Within r2SCAN meta-GGA, Cu3Au-type HfIr₃ (biaxially strained by -1.2% in the (001) plane) is found to have a basal-plane ρλ of 8.097 10⁻¹⁶ Ω m², a product of resistivity and electron mean free path along the c direction of 8.559 10⁻¹⁶ Ω m², an E_strain of 6.562 meV/atom and an avg. in-plane stress (+ = tension) of -5.666 GPa.

rhodium (at 5 GPa) was studied in DFT (PBEsol), where its K_0 equals 323 GPa. Measurements on Rh (Fm-3m) at ambient pressure find a bulk modulus of 270.4 GPa (measurement temperature between 1 and 300 K).

wurtzite AlN (P63mc) was studied in DFT (PBEsol), where its lattice constant a equals 3.114 angstrom, its c-axis lattice parameter equals 4.984 angstrom, its crystal density equals 3.253 g/cm^3, its mean NN distance equals 1.891 angstrom, its shortest N nearest-neighbour distance equals 1.891 angstrom and its longest N bond length in the first coordination shell equals 1.904 angstrom. When it is measured, a = 3.11, c = 4.98 Å (bulk) and the density is 3.23 g/cm³ (298 K).

diamond cubic tin (+1% equibiaxial strain in (001), other strain components zero) was studied in PET-OMAD-S (machine-learned potential) (remark: without LO-TO splitting), where its highest-frequency Γ mode without LO–TO splitting equals 178 1/cm. In the lab, Sn (alpha-Sn, diamond structure, Fd-3m) shows a highest zone-centre phonon of 197 cm⁻¹ (film, Raman spectroscopy).

Within r2SCAN meta-GGA, VNbC (vanadium niobium carbide) (I4̄m2) (lattice fixed to that of VMoC) (remark: doubtful) is found to have a product of resistivity and electron mean free path along the c direction of 23.35 10⁻¹⁶ Ω m².

Within DFT (PBEsol), silver is found to have a crystal density of 10.76 g/cm^3, a mean NN distance of 2.866 angstrom, a lattice constant a of 4.053 angstrom and an average nearest-neighbor distance around Ag (CN = 12) of 2.866 angstrom. Experimentally, Ag (Fm-3m) has a density of 10.49 g/cm³ (at STP) and a = 4.09 Å (fcc, 300 K, derived from recommended density).

rock-salt MgS (Fm-3m) (at 5 GPa) was studied in PET-OMAD-S (machine-learned potential), where its G_H equals 65.86 GPa, its Young's modulus (Voigt–Reuss–Hill average) equals 164.1 GPa, its elastic constant C11 equals 205.5 GPa, its elastic constant C12 equals 58.35 GPa, its elastic constant C44 equals 61.18 GPa and its ν_H equals 0.245.

Pd2AuInSn (P3m1) was studied in PET-MAD-S 1.6 (machine-learned potential), where its ΔH_f equals -0.41 eV atom⁻¹.

Within vdW-DF-cx, zinc-blende InP (F-43m) (+1% biaxial strain in the (110) plane) is found to have an E_strain of 1.904 meV/atom and an avg. in-plane stress (+ = tension) of 1.226 GPa.

α-calcium fluoride (biaxially strained by -1% in the (111) plane) was studied in GW (G0W0 from PBE), where its theoretical energy gap equals 10.65 eV. Measurements on unstrained CaF2 (fluorite, Fm-3m) find a band gap of 12.0 eV.

MgZnO₂ (magnesium zinc oxide) (P4/mmm) (biaxially strained by +2.4% in the (001) plane) was studied in DFT (PBEsol), where its theoretical energy gap equals 1.33 eV. When MgZnO2 (alloy, P63mc) is measured, the band gap is 4.5 eV (film).

Within PET-OMat-S (machine-learned potential), HfNiGe (hafnium nickel germanide) (F4̄3m) (biaxially strained by -3.6% in the (001) plane) is found to have a V/N of 15.9 A^3/atom.

InAlP₂ (indium aluminum phosphide) (P4̄m2) was studied in PET-MAD-S 1.6 (machine-learned potential), where its lattice thermal conductivity at room temperature, averaged over x, y and z equals 33.84 W m-1 K-1, its lattice thermal conductivity perpendicular to the c axis at room temperature equals 38.10 W m-1 K-1, its c-axis κ_lat at room temperature equals 25.30 W m-1 K-1 and its isotopically pure lattice thermal conductivity κ_pure at room temperature, averaged over x, y and z equals 33.93 W m-1 K-1.

cubic titanium carbide was studied in r2SCAN meta-GGA, where its K_0 equals 264 GPa. In the lab, TiC (Fm-3m) shows a bulk modulus of 242 GPa (NaCl structure, from elastic constants).

half-Heusler titanium cobalt antimonide was studied in GW (G0W0 from PBE), where its theoretical lowest direct bandgap equals 2.078 eV.

cesium chloride (P6₃/mmc) was studied in DFT (PBEsol) (remark: without LO-TO splitting), where its highest-frequency Γ mode without LO–TO splitting equals 108 1/cm. In experiments on CsCl (Pm-3m), the highest zone-centre phonon is 101 cm⁻¹ (film, far-infrared transmission).

Within DFT (PBEsol), AlBN2 (R3m) (+1% uniaxial strain along [0001], other dimensions held) is found to have a theoretical energy gap of 2.95 eV.

HfZrCN (P3m1) was studied in WC, where its N(E) within ~0.2 eV of E_F equals 0.315 states/eV per atom and its Fermi velocity averaged over the Fermi surface equals 5.126 10⁵ m/s.

cadmium telluride was studied in DFT (PBEsol), where its K_0 equals 42 GPa. When it is measured, the bulk modulus is 42.4 GPa (zincblende).

Within WC, ScInN2 (R-3m) is found to have an electron effective mass m* of 0.66 m0.

Nb₃W intermetallic (Fm3̄m) was studied in DFT (PBE), where its K_0 equals 200 GPa.

Within MACE-MPA-0 (machine-learned potential), rock-salt LaTe (Fm-3m) (-1.5% biaxial strain in the (111) plane) is found to have a lowest zone-centre optic mode frequency (negative when imaginary) of 134.4 1/cm.

ZnCdSe2 (Cm) was studied in DFT (PBEsol), where its aggregate shear-wave velocity V_S equals 1.898 km/s and its Debye temperature from elastic constants equals 216.5 K.

rhombohedral barium titanate (ε_[0001] = +3%, uniaxial) was studied in GW (G0W0 from PBE), where its theoretical energy gap equals 4.09 eV. Measurements on BaTiO3 (P4mm) find a band gap of 3.3 eV (n-type).